SC16 gallium arsenide (001), d_slab = 3.5 Å by HSE06 => theoretical minimum direct band gap 2.623 eV [experimental value: bulk GaAs (zincblende, F-43m): band gap 1.42 eV (300 K, spectroscopic ellipsometry)]
monoclinic Ca1 Mg8 Pt4 Sr2 Y1 (Cm) by r2SCAN => average DOS within approximately ±0.4 eV of the Fermi level 0.517 states/eV per atom, energy relative to the composition-weighted average of SrCaMg4Pt2 and SrYMg4Pt2 in their Amm2 forms 0.797 meV per atom
orthorhombic La2Ni2Zn intermetallic (Immm), (100) slab, d_slab = 6.5 Å by PBEsol => average DOS within approximately ±0.2 eV of the Fermi level 0.857 states/eV per atom
cubic RhIn2 intermetallic (Fm-3m), (111) slab, d_slab = 10.9 Å by LDA => theoretical E_g 0.00 eV
monoclinic ordered Sn0.25Ge0.75O2 (P2/m), Se dopant on an O site (site 3 of 4), 1 of 32 replaced by r2SCAN => unit-cell parameter a 4.532 Å, b-axis lattice constant 2.986 Å, lattice constant c 9.177 Å, average of the 3 shortest interatomic distances from the doping site 2.261 Å, relative change in volume per atom 3.736 %
Rb3IrO4 (I4/mmm) by HISS => theoretical E_LUMO − E_HOMO 2.343 eV, largest local magnetic moment (spin contribution) 0.841 μB
tetragonal hafnium iron germanide (HfFe4Ge6) (I-42m), Ti dopant on a Hf site, 1 of 4 replaced by r2SCAN => unit-cell parameter a 6.059 Å, lattice constant c 8.661 Å, average of the 16 shortest interatomic distances from the doping site 3.023 Å, relative change in volume per atom -0.331 %
monoclinic Ag1 Au3 Sn2 Te8 Ti2 (C2) by PBEsol => average volume per atom 32.2 A^3/atom
LaUAs2 (P4/mmm) by r2SCAN => magnetic moment per atom 0.65 μB per atom
orthorhombic Zr2Co2Al intermetallic (Immm) by r2SCAN+rVV10 => average DOS within approximately ±0.2 eV of the Fermi level 0.850 states/eV per atom
monoclinic osmium aluminum oxide (OsAlO4) (P21/c) by r2SCAN => average DOS within approximately ±0.4 eV of the Fermi level 0.376 states/eV per atom, spin polarization ratio near the Fermi energy -25.93 %, largest local magnetic moment (spin contribution) 0.803 μB
Pt7Cu4 (P-1), (010) surface, 13.8 Å film by rMS-RPBEl => average DOS within approximately ±0.2 eV of the Fermi level 1.007 states/eV per atom
trigonal scandium gallium aluminum oxide (ScGaAl2O6) (P-3m1), (10-10) slab, d_slab = 5.4 Å by PBEsol => conduction band minimum below the vacuum level 4.21 eV
tetragonal MgTaPt2 intermetallic (P4/mmm), (110) slab, d_slab = 6.1 Å by HISS+SOC => WF 4.46 eV
cubic Ta3Sn intermetallic (Pm-3n), Y dopant on a Ta site, 1 of 24 replaced by LDA => average DOS within approximately ±0.4 eV of the Fermi level 1.001 states/eV per atom
cubic ordered In0.75Ga0.25As (Pm-3m) by r2SCAN (remark: doubtful: the cell and its end members may not have kept one structure) => energy relative to the composition-weighted average of InAs and GaAs in their Fm-3m forms 29.20 meV per atom
AgCu15Al4 (P4/mmm) by PBEsol => bulk modulus K 152 GPa
thortveitite-type In2Ge2O7 (C2/m), Si substituting for Ge, 16.7% Si by evGW0@PBEsol => theoretical largest spacing between adjacent energy levels near the Fermi level 4.296 eV, theoretical E_LUMO − E_HOMO 4.296 eV [experimental value: undoped In2Ge2O7 (C2/m): band gap 4.43 eV]
monoclinic C2 O1 Sc8 (C2/m), neutral C self-interstitial, relative to the pure elements, supercell of 33 atoms by r2SCAN => defect formation enthalpy ΔH_f -2.41 eV
triclinic Au6Ag15Zn10Ni2 intermetallic (P1), dopants far apart by vdW-DF2 (remark: doubtful: it includes the strain energy of another functional's geometry) => E_int of the pair (< 0 for attraction) 0.096 eV
tetragonal palladium tin phosphide (Pd5SnP) (P4/mmm), Sb dopant on a Sn site, 1 of 4 replaced by OFR2 => average DOS within approximately ±0.4 eV of the Fermi level 0.438 states/eV per atom
ZrNi3Zn2 (P-3m1) by PBEsol => lowest Γ-point phonon frequency excluding acoustic modes (imaginary reported as negative) 52.41 cm-1
hexagonal magnesium iron germanide (MgFe6Ge6) (P6/mmm) by r2SCAN (remark: doubtful) => average volume per atom 13.9 A^3/atom [experimental value: volume 13.76 Å³/atom (diffraction)]
monoclinic AgCuAl intermetallic (P21/m), (010) slab, d_slab = 11.0 Å by PBEsol => surface energy per unit area 1.09 J/m^2